Simulation summary

SiNH₆F (space group R3m), at p = 2 GPa; B3PW91; calculated lowest direct bandgap: 7.006 eV; median optical excitation energy: 12.50 eV
Mg₂AlSbN₄ (space group Pmn2₁), uniaxial strain ε = -0.75% along [001]; HSE06; calculated lowest direct bandgap: 3.155 eV; harmonic average of the effective mass of holes over crystal directions: 0.799 m_0; strain energy per atom: 0.496 meV atom⁻¹; tension-positive uniaxial stress: -1.599 GPa
Ca₄N₂ClI (space group R-3m); HSE06; calculated lowest direct bandgap: 3.524 eV
copper zinc silicon sulfide (Cu₂ZnSiS₄) (space group Pc), -4.5% biaxial (001) strain at constant perpendicular cell length; GW (G0W0@r²SCAN); calculated lowest direct bandgap: 2.888 eV [measured: unstrained Cu2ZnSiS4 (wurtz-stannite, Pmn21): smallest direct gap = 3.32 eV (300 K)]
calcium metavanadate (CaV₂O₆) (space group P-31m); r²SCAN; calculated lowest direct bandgap: 2.148 eV
Zn₆SSe₂Te₃ (space group Pm), +3% biaxial (001) strain at constant perpendicular cell length; HSE06@PBE; calculated lowest direct bandgap: 1.686 eV
MgGeAs2 (space group I-42d), +1.2% biaxial strain in the (100) plane; HSE06; calculated lowest direct bandgap: 1.477 eV; harmonic average of the effective mass of holes over crystal directions: 0.205 m_0; strain energy per atom: 1.821 meV atom⁻¹; average in-plane normal stress (+ tensile, − compressive): 1.012 GPa
BaAu₂GeS₂Se₂ (space group P2₁2₁2), using the SrAu₂GeS₂Se₂ cell parameters; M06-2X; calculated lowest direct bandgap: 3.940 eV
MgSbTe₂I (space group C2/m); GGA-PBEsol; calculated lowest direct bandgap: 1.338 eV
AgCdAlTe₃ (space group Cm); HSE06; calculated lowest direct bandgap: 1.294 eV
tantala (Ta₂O₅) (space group Pnma); HSE06; calculated lowest direct bandgap: 4.253 eV; median optical excitation energy: 9.037 eV [measured: Ta2O5 (Amm2): band gap = 4.0 eV (powder, diffuse reflectance)]
indium trihydride (InH₃) (space group R-3c), at p = 10 GPa; r²SCAN; calculated lowest direct bandgap: 0.290 eV
USbAsO₆, two-dimensional crystal; r²SCAN+D3(BJ)+SOC; calculated lowest direct bandgap: 2.175 eV
PICl₆ (space group P-42₁m), at p = 2 GPa; DD-RSH-CAM; calculated lowest direct bandgap: 4.972 eV; median optical excitation energy: 10.97 eV
SrAl₂PtO₆ (space group R-3); HSE06; calculated lowest direct bandgap: 4.671 eV; median optical excitation energy: 10.41 eV
In7AlN8 (space group Amm2); HSE06; calculated lowest direct bandgap: 0.947 eV
TeSe₃O (space group P1), +3% biaxial (001) strain at constant perpendicular cell length; r²SCAN; calculated lowest direct bandgap: 1.452 eV
Cd₃SbI₃ (space group Pm); B3LYP; calculated lowest direct bandgap: 1.913 eV
BaTeCl₆ (space group C2); r²SCAN; calculated lowest direct bandgap: 2.591 eV
CaMg₅Se₆ (space group C2/m), -0.8% (100) biaxial strain; r²SCAN; calculated lowest direct bandgap: 3.237 eV
CH₄N₂O (space group Pnma); HSE06+D3; calculated lowest direct bandgap: 6.897 eV
InGa3Al3P7 (space group R3m); HSE03+SOC; calculated lowest direct bandgap: 1.968 eV; harmonic average of the effective mass of holes over crystal directions: 0.392 m_0
GaAlAs₂ (space group P3m1); r²SCAN; calculated lowest direct bandgap: 1.301 eV
open-framework silicon (Si24) (space group Cmcm), +1.6% [001] uniaxial strain, lateral dimensions fixed; r²SCANh; calculated lowest direct bandgap: 1.258 eV [measured: unstrained Si (Cmcm): smallest direct gap = 1.51 eV (single crystal, optical absorption)]
TiWO₅ (space group Cm); HSEsol; calculated lowest direct bandgap: 2.851 eV
Sn₄Hg₂S₃Te₃ (space group Pm), at p = 3 GPa; HSEsol; calculated lowest direct bandgap: 0.915 eV
Cd₃SSe₂ (space group P3m1), +3.6% [0001] uniaxial strain, lateral dimensions fixed; GGA-PBEsol; calculated lowest direct bandgap: 0.432 eV
rhombohedral BTO (space group R3m); HSE06; calculated lowest direct bandgap: 4.335 eV [measured: BaTiO3 (P4mm): smallest direct gap = 3.05 eV (298 K, optical absorption)]
PtS₂O₈ (space group C2/m); HSE06; calculated lowest direct bandgap: 3.719 eV; median optical excitation energy: 10.09 eV
orthorhombic cesium lead bromide; HSE06@PBE; calculated lowest direct bandgap: 3.754 eV
Rb₂KAu₃Bi₂ (space group R-3m); r²SCAN50; calculated lowest direct bandgap: 3.573 eV
Y₄GaAlN₆ (space group C2/m); r²SCAN; calculated lowest direct bandgap: 1.918 eV